r2SCAN meta-GGA predicts that C14 TaCo2 (+3.6% isotropic strain within the (10-10) plane) has an electronic DOS in a window of about ±0.4 eV centered on the Fermi energy of 1.420 states/eV per atom, an E(ε) − E(0) of 43.66 meV per atom and an average in-plane stress (σxx + σyy)/2 (tensile > 0) of 14.91 GPa.
HSE06 hybrid DFT predicts that Ba1 Bi2 Ca4 O2 (Pmm2) has a calculated minimum vertical band gap of 0.931 eV.
HSE06 hybrid DFT gives CSe2 (Pa-3) a calculated energy band gap of 3.19 eV.
HSE06 hybrid DFT predicts that ordered Ti1.5Zr0.5BiP (P-6m2) (under 5 GPa) has a calculated energy band gap of 0.00 eV.
r2SCAN meta-GGA predicts that Fe6GaTl (P4/mmm) has a volume per atom of 13.2 Å^3/atom.
rev-vdW-DF2 gives Ga2 O6 Sn1 Zn1 (P-6m2) a calculated energy band gap of 0.00 eV.
PET-OMat-S (machine-learned potential) predicts that Cu3 Pd4 Ta2 (C2/m) has a volume per atom of 14.6 Å^3/atom.
In experiments on Mg1 N2 Sn1 (alloy, Fm-3m), the band gap is 2.3 eV. HSE06 hybrid DFT gives Mg1 N2 Sn1 (R-3m) a calculated energy band gap of 3.20 eV.